| Crystal | Symmetry | System | Method | Remark | Result | observed |
|---|---|---|---|---|---|---|
| ordered InP0.5As0.5 | R3m, no. 160 | - | GFN1-xTB (tight binding) | - | volume per atom 27.2 Å³/atom | - |
| TiBiFe2O6 | R3 | at 3 GPa | DFT-PBE | - | volume per atom 11.6 Å³/atom | - |
| ordered Hf0.375Ti0.625N | P4mm, no. 99 | - | DFT-PBE | - | formation enthalpy -1.73 eV atom⁻¹ | - |
| RbSr3AsSe2 | P4/mmm, no. 123 | ε_biax = -2% in the (001) plane | r2SCAN+rVV10 | - | DOS within ~0.2 eV of EF 0.201 states/eV per atom | - |
| CaCr2PAs | I4mm, no. 107 | - | MACE-MPA-0 (machine-learned potential) | doubtful: it relaxed to a cell whose proportions differ from the given one's by over 8% | elastic tensor component C44 22.72 GPa; isotropic Poisson ratio (VRH) 0.320; isotropic aggregate VP 4.417 km s⁻¹; polycrystalline shear wave velocity 2.275 km s⁻¹; Debye temperature (elastic) 292.4 K | - |
| ordered MoS1.5Te0.5 | - | isolated sheet, +1.5% equibiaxial in-plane strain | GLLB-SC | - | hole eff. mass (directional harmonic avg.) 2.620 m0 | - |
| ZrSi2O6 | C222, no. 21 | -2% uniaxial strain parallel to [100] | HSE06@PBE | - | calculated minimum direct band gap 6.889 eV | - |
| ordered In0.75Ga0.25Se | - | isolated sheet | DFT (LDA) | - | calculated minimum direct band gap 1.726 eV | - |
| thallium lead iodide (TlPbI3) | Pm-3m, no. 221 | 4 GPa | DFT-HSE06 | - | calculated minimum direct band gap 1.307 eV | TlPbI3 (Cmcm) at ambient pressure: band gap = 2.23 eV (powder, 295 K, diffuse reflectance) |
| ordered Mg0.25Cd0.75O | P3m1, no. 156 | - | DFT-r2SCAN | - | isotropic shear modulus μ (Hill approximation) 20.68 GPa; VRH Young's modulus 58.35 GPa; elastic tensor component C11 131.6 GPa; elastic tensor component C12 89.39 GPa; elastic tensor component C13 96.60 GPa | - |
| monoclinic InSe | C2/m | +2.4% biaxial strain in the (001) plane | r2SCAN+rVV10 | - | E(ε) − E(0) 6.219 meV atom⁻¹; average in-plane stress (σxx + σyy)/2 (tensile > 0) 1.577 GPa | - |
| WMo2 intermetallic | P-3m1, no. 164 | ε_biax = -1% in the (0001) plane | DFT-PBEsol | - | DOS within ~0.2 eV of EF 0.555 states/eV per atom; average Fermi velocity 7.688 10⁵ m/s; average in-plane stress (σxx + σyy)/2 (tensile > 0) -4.562 GPa | - |